Computed values

[HSE06] orthorhombic-I zirconium oxide: theoretical smallest direct gap = 5.561 eV; vs observed: ZrO2 (monoclinic, P21/c): smallest direct gap 5.3 eV (electron energy loss spectroscopy)
[HSE06] CrAl12, (001) film, about 8 Å thick, with Zn for the outermost Al: theoretical band gap = 0.0 eV
[r2SCAN+D4] NiAs-type aluminium phosphide (P6₃/mmc, No. 194), (11-20) face, 10.7 Å film: work function = 5.7 eV
[r2SCAN+SOC] Ba2AuCuAs2 (P-6m2), Cd substituting for Cu, 1 in 4: density of states within about 0.4 eV of the Fermi level = 0.298 states/eV per atom